{"compound": "Mn2Cu3(100) surface", "space_group": "C2/m", "system": "7.3 Å thick film", "method": "DFT (PBE)", "DOS near EF (about ±0.2 eV) [states/eV per atom]": 0.776, "spin polarization near the Fermi level [%]": -36.42, "highest spin magnetic moment among all atomic sites [Bohr magnetons]": 4.161}
{"compound": "CuPt-ordered InGaAs2(11-20) surface", "system": "6.2 Å thick film", "method": "r2SCAN meta-GGA", "average distance from each atom to its closest neighbor [Å]": 2.489, "geometric slab thickness excluding atomic radii [Å]": 4.811, "shortest interatomic distance [Å]": 2.424}
{"compound": "CaTa2O6", "space_group": "P42/mnm", "system": "(100) surface, 9.8 Å film", "method": "HSE06 hybrid DFT", "electron affinity χ [eV]": 4.26}
{"compound": "Ga2SSe", "space_group": "P-6m2", "method": "r²SCAN+D3(BJ)", "V/N [Å3/atom]": 23.0}
{"compound": "cubic K2PtBr6(111) surface", "space_group": "Fm-3m", "system": "5.8 Å thick film", "method": "PW91", "electron affinity χ [eV]": 4.71}
{"compound": "L12 La3In", "space_group": "Pm-3m", "system": "(111) surface, 11.7 Å film", "method": "r2SCAN meta-GGA", "surface energy [J/m^2]": 0.79}
{"compound": "Lu2YN3(010) surface", "space_group": "Immm", "system": "7.2 Å thick film", "method": "HSE06 hybrid DFT", "electron affinity χ [eV]": 2.43}
{"compound": "L21 Ni2MnIn", "method": "DFT (PBE)", "unit cell dimension a [Å]": 6.062, "experiment": "a = 6.071 Å (L2_1, X-ray diffraction)"}
{"compound": "SnPb2SiGe4", "space_group": "Amm2", "system": "neutral Pb antisite on the Si site (Pb_Si), 32-atom cell, chemical potentials of the pure elements", "method": "MACE-MPA-0 (machine-learned potential)", "defect formation energy [eV]": 0.09}
{"compound": "In3GaSb4", "space_group": "P-43m", "method": "HSE06 hybrid DFT", "remark": "doubtful: it includes the strain energy of another functional's geometry", "enthalpy of mixing ΔH_mix from the F-43m end members InSb and GaSb [meV/atom]": 11.39}
{"compound": "HT-LiCoO2", "method": "RPBE", "computed minimum vertical band gap [eV]": 0.917}
{"compound": "Ga3PAsSb", "space_group": "P3m1", "system": "(11-20) surface, 4.1 Å film", "method": "DFT (PBEsol)", "ionization energy [eV]": 5.19}
{"compound": "Co2NiAgAl4", "space_group": "Pmmm", "method": "MACE-MPA-0 (machine-learned potential)", "bulk modulus K [GPa]": 158}
{"compound": "InTe", "space_group": "Fm-3m", "method": "RPBE", "DOS near EF (about ±0.2 eV) [states/eV per atom]": 0.501}
{"compound": "hcp Ag", "space_group": "P63/mmc", "method": "SCC-DFTB (tight binding)", "V/N [Å3/atom]": 19.3, "experiment": "volume = 17.81 Å³/atom (diffraction)"}
{"compound": "tetragonal YOCl(100) surface", "system": "9.8 Å thick film", "method": "DFT (PBE)", "average distance from each atom to its closest neighbor [Å]": 2.439, "geometric slab thickness excluding atomic radii [Å]": 7.991, "shortest interatomic distance [Å]": 2.150}
{"compound": "TiNiGe2", "space_group": "Pmn21", "method": "PET-OMat-S (machine-learned potential)", "minimum optical phonon frequency ω_min at the Γ point (imaginary modes negative) [cm^-1]": 62.89}
{"compound": "rutile TiO2", "system": "substitutional F on the O site (F_O), site fraction 1/16", "method": "r2SCAN meta-GGA", "unit cell dimension a [Å]": 4.618, "c [Å]": 2.962, "average nearest-neighbor distance at the 3-coordinate dopant site [Å]": 2.144, "ΔV_atom/V_atom [%]": 1.199}
{"compound": "Al2CS", "space_group": "R3m", "system": "under -2% of biaxial strain in the (0001) plane (on the ordered crystal's own axes)", "method": "DFT (PBEsol)", "computed largest gap near EF [eV]": 0.680, "computed gap between the highest occupied and lowest unoccupied levels [eV]": 0.680}
{"compound": "Ti4NbRu5", "space_group": "P4/m", "system": "substitutional Hf on the Ti site (Hf_Ti), site fraction 1/12", "method": "MACE-MPA-0 (machine-learned potential)", "substitution energy E_sub [eV]": 0.14}
{"compound": "YRh2", "space_group": "Fd-3m", "system": "La substituting for Y, 12.5% La", "method": "r2SCAN meta-GGA", "unit cell dimension a [Å]": 7.526, "average nearest-neighbor distance at the 16-coordinate dopant site [Å]": 3.181, "ΔV_atom/V_atom [%]": 0.889}
{"compound": "Li6SbAs(10-10) surface", "space_group": "R-3m", "system": "6.5 Å thick film", "method": "vdW-DF-C09", "remark": "doubtful: it includes the strain energy of another functional's geometry", "surface energy [J/m^2]": 0.95}
{"compound": "GaSe", "space_group": "C2/m", "system": "sheet, layer count 1", "method": "r2SCAN meta-GGA", "CBM effective mass [m₀]": 0.27}
{"compound": "InGaPAs", "space_group": "P1", "system": "neutral P-site vacancy (V_P) (site 1 of 3), cell size N_atoms = 24", "method": "DFT (PBE)", "average outward movement of the atoms coordinating the defect site [Å]": -0.151, "max. displacement of host atoms [Å]": 0.420}
{"compound": "B2Al2AsPSb2", "space_group": "R3m", "method": "MACE-MPA-0 (machine-learned potential)", "remark": "doubtful: the cell and its end members may not have kept one structure", "enthalpy of mixing ΔH_mix from the R3m end members BAlAsSb and BAlPSb [meV/atom]": 0.978}
{"compound": "Ti3Se4", "space_group": "P63/m", "system": "(0001) surface, 7.1 Å film", "method": "DFT (PBE)", "work function φ [eV]": 4.61}
{"compound": "HgZnSSe(11-20) surface", "space_group": "P3m1", "system": "4.0 Å thick film", "method": "DFT (PBEsol)", "ionization energy [eV]": 5.92}
{"compound": "CoCu2(001) surface", "space_group": "I4/mmm", "system": "16.9 Å thick film", "method": "DFT (PBE)", "DOS near EF (about ±0.2 eV) [states/eV per atom]": 0.855, "spin polarization near the Fermi level [%]": -61.50, "highest spin magnetic moment among all atomic sites [Bohr magnetons]": 1.687}
{"compound": "ZB GaAs", "method": "GW (G0W0@PBE)", "computed Eg [eV]": 0.88, "experiment": "band gap = 1.42 eV (sphalerite, 298 K)"}
{"compound": "WMoAl10", "space_group": "P312", "system": "neutral Al-site vacancy (V_Al) (site 2 of 5), cell size N_atoms = 36", "method": "DFT (PBEsol)", "DOS near EF (about ±0.4 eV) [states/eV per atom]": 0.284}
{"compound": "SnSiO4(100) surface", "space_group": "I-4", "system": "10.5 Å thick film", "method": "DFT (PBEsol)", "electron affinity χ [eV]": 5.45}
{"compound": "Ge2Sn(11-20) surface", "space_group": "P-3m1", "system": "4.2 Å layer with hydrogen surface passivation", "method": "r2SCAN meta-GGA", "ionization energy [eV]": 5.07}